{"compound": "rhombohedral ordered Hf₀.₅Zr₀.₅NI", "space_group": "No. 160", "system": "nanosheet, layer number N = 1", "method": "optB88-vdW", "remark": "doubtful: it includes the strain energy of another functional's geometry", "E_form [eV atom⁻¹]": -1.68}
{"compound": "HfZr2N3", "space_group": "P-3m1", "method": "PET-MAD-S 1.6 (machine-learned potential)", "E_form [eV atom⁻¹]": -1.96}
{"compound": "In", "space_group": "R-3m", "system": "(10-11) surface, 8.6 Å film", "method": "r2SCAN+D3(BJ)", "workfunction [eV]": 3.99, "measured": "In (I4/mmm): work function 4.12 eV"}
{"compound": "Zn2Cd6S3Se5", "space_group": "Cm", "method": "r²SCAN", "theoretical VBM–CBM gap [eV]": 1.19}
{"compound": "LuLaTe6", "space_group": "Amm2", "method": "PBE+D3(BJ)", "E_form [eV atom⁻¹]": -0.96}
{"compound": "trigonal MgCaZnO₃", "space_group": "No. 156", "system": "neutral oxygen vacancy defect (Vac_O) (next to 3 Mg and 1 Zn), 24-atom supercell", "method": "HSE06@PBE", "theoretical max. energy gap near E_F [eV]": 1.983, "theoretical occupied-unoccupied gap [eV]": 1.983}
{"compound": "orthorhombic ordered AlP₀.₂₅As₀.₅Sb₀.₂₅", "space_group": "No. 25", "system": "neutral phosphorus vacancy defect (Vac_P), relative to the pure elements, supercell of 32 atoms", "method": "revPBE+D3(BJ)", "remark": "doubtful: it includes the strain energy of another functional's geometry", "ΔE_f [eV]": 4.38}
{"compound": "rhombohedral Al₂CTe", "space_group": "No. 160", "method": "SevenNet-l3i5 (machine-learned potential)", "mean atomic volume [Å³/atom]": 18.5}